First-principles data

YCoBN (space group P4/nmm, tetragonal)
functional: HSE06
density of states within about 0.4 eV of the Fermi level: 0.150 states/eV per atom

ordered In0.6Ga0.4P0.2As0.8 (space group Cm, monoclinic), (010) surface plane, thickness t = 8.3 Å
functional: r²SCAN+rVV10
ionization potential: 5.26 eV

Pb3Cd5S6Te2 (space group Cm, monoclinic), phosphorus dopant on a sulfur site (site 2 of 6), 1 of 12 replaced
functional: r2SCAN
lattice constant a: 29.47 Å
lattice constant b: 4.307 Å
lattice constant c: 7.272 Å
mean distance from the doped site to its 4 nearest neighbours: 2.563 Å
change in volume per atom: -0.463 %

antifluorite Li2O, (311) surface plane, thickness t = 13.8 Å
functional: rigid-ion Morse (force field)
surface energy: 1.44 J/m²

ordered Ga0.625Al0.375As0.5Sb0.5 (space group Cm, monoclinic), neutral arsenic antisite on the antimony site (site 3 of 4), 32-atom supercell, referenced to the pure elements
functional: r²SCAN+D4
formation energy: -0.65 eV

Mn2Ga2Si (space group P-3m1), (0001) surface, 10.0 Å film
functional: r2SCAN
mean distance to the nearest neighbour: 2.473 Å
distance between the film's outermost nuclei: 8.872 Å
shortest distance between two atoms: 2.354 Å

CsHBr2 (space group I4/mcm)
functional: vdW-DF3-opt2
formation energy: -1.27 eV per atom

YbBi2O4Br (space group P4/mmm, tetragonal), neutral bismuth antisite on the ytterbium site, periodic cell with 32 atoms
functional: PBEsol
density of states within about 0.4 eV of the Fermi level: 0.320 states/eV per atom

ordered In0.25Al0.75P0.25As0.75 (space group P3m1, trigonal)
functional: HISS
calculated band gap: 2.03 eV

Ba4PdSeI2 (space group P2/m, monoclinic), neutral interstitial palladium, 32-atom supercell, referenced to the pure elements
functional: r²SCAN+SOC
remark: doubtful: it includes the strain energy of another functional's geometry
formation energy: -0.31 eV

Ca2Ag3In2 (space group C2/m, monoclinic), (001) surface plane, thickness t = 6.5 Å
functional: PBEsol
remark: doubtful
density of states within about 0.2 eV of the Fermi level: 0.446 states/eV per atom

SrRu2BGe2 (space group P4/mmm), neutral B vacancy, 24-atom cell, from the pure elements
functional: HSE06
remark: doubtful: it includes the strain energy of another functional's geometry
formation energy: -0.84 eV

Sr4MgIn3 (space group R-3m, rhombohedral)
functional: PET-OMat-S (machine-learned potential)
formation energy: -0.36 eV per atom

FeSeS (space group P21/c, monoclinic), (010) surface plane, thickness t = 5.5 Å
functional: PBEsol
ionization potential: 4.74 eV

Ni2Ge3O8 (space group C2/m, monoclinic), (100) surface plane, thickness t = 9.4 Å
functional: r2SCAN
ionization potential: 5.62 eV

ordered W0.25Mo0.75P1.5As0.5 (space group Cm, monoclinic)
functional: PBEsol
density of states within about 0.4 eV of the Fermi level: 0.195 states/eV per atom

rhombohedral Ni3C
functional: PET-OMat-S (machine-learned potential)
volume: 9.8 Å³ per atom

Sr2AuBi, thin (110)-oriented layer, roughly 8 angstroms thick
functional: PBEsol
work function: 3.18 eV

SiBiTe3 (space group R-3, rhombohedral), nanosheet, layer count 2
functional: sX-LDA
calculated band gap: 1.37 eV
experiment: bulk SiBiTe3 (R-3): band gap = 0.25 eV (infrared absorption edge)

Gd5Sb3 (space group P63/mcm)
functional: PBEsol
lattice constant a: 8.989 Å
lattice constant c: 6.263 Å
experiment: a = 8.975, c = 6.343 Å (D8_8)

Ca2AgZn4Ge3 (space group P-4m2, tetragonal), neutral germanium monovacancy (4-fold site), periodic cell with 30 atoms
functional: BEEF-vdW
remark: doubtful: the cell's symmetry or starting geometry may have kept it from a lower structure
density of states within about 0.4 eV of the Fermi level: 0.352 states/eV per atom

La2PdCu3Zn4 (space group P-4m2), Au substituting for Cu (5-fold site), 1 in 12
functional: r2SCAN
lattice constant a: 4.324 Å
lattice constant c: 9.935 Å
mean distance from the doped site to its 5 nearest neighbours: 2.620 Å
change in volume per atom: 0.759 %

Li2MgTiO4 (space group I-4m2), (100) surface, 10.1 Å film
functional: HSE06
electron affinity: 3.00 eV

CaYNi2As2 (space group P63/mmc), neutral Y vacancy, 36-atom cell
functional: r²SCAN+rVV10
density of states within about 0.4 eV of the Fermi level: 0.586 states/eV per atom